DFT results

Q: What does PET-OMat-S (machine-learned potential) give for F6 Li1 Mn1 V1 [P4_2nm] (biaxially strained by -0.75% in the (110) plane)?
A: The volume is 12.2 Å^3/atom.
Measurements on unstrained F6 Li1 Mn1 V1 (P42nm) find a volume of 11.72 Å³/atom (293 K, diffraction).

Q: What does GGA-PBE give for LuGaAl2O6 [Cm]?
A: The average electron effective mass is 0.35 m_0.

Q: What does PET-OMat-S (machine-learned potential) give for Ge5 Si1 [P3m1] (under 1 GPa pressure)?
A: The minimum optical phonon frequency ω_min at the Γ point (imaginary modes negative) is 54.53 1/cm.

Q: What does DFT-LDA give for Au1 C2 Mn1 O6 [R-3] (under 5 GPa pressure)?
A: The mean density of states in a window of roughly ±0.2 eV centred on E_F is 0.389 states/eV per atom, the spin polarisation in the vicinity of the Fermi level is 99.28 % and the maximum site-projected spin moment is 3.581 Bohr magnetons.